Computed values

BLYP predicts that zinc-blende HgSe has a cell parameter a of 6.417 Å. When it is measured, a = 6.08 Å (zincblende).
PBE0 predicts that LaVO4 [P21/c] (on the r2SCAN structure) has a calculated band gap of 5.92 eV. Experimentally, it has a band gap of 3.5 eV (monoclinic monazite, powder).